crystal & symmetry & theory & E$_{form}$ [eV/atom] & experiment \\
\hline
Ca$_4$ZnO$_5$ & I4, #79 & DFT-r2SCAN & -2.84 & - \\
Ti$_2$V(PO$_4$)$_3$ & R-3c, #167 & r²SCAN+U & -2.77 & - \\
ordered InSb$_{0.75}$As$_{0.25}$ & P-43m, #215 & r²SCAN+rVV10 & -0.23 & - \\
RaGe$_6$N$_8$ & Imm2, #44 & DFT-r2SCAN & -0.34 & - \\
BiScTeO$_6$ & P-31c, #163 & DFT-r2SCAN & -1.98 & - \\
D024 HfPd3 & P63/mmc & DFT-r2SCAN & -0.88 & formation enthalpy = -354 kJ/mol, or -0.917 eV per atom \\
Ba$_3$Ge$_2$Sb$_4$ & P2$_1$/c, #14 & r²SCAN+rVV10 & -0.80 & - \\
YSnGe & Cmcm & r²SCAN+rVV10 & -0.72 & - \\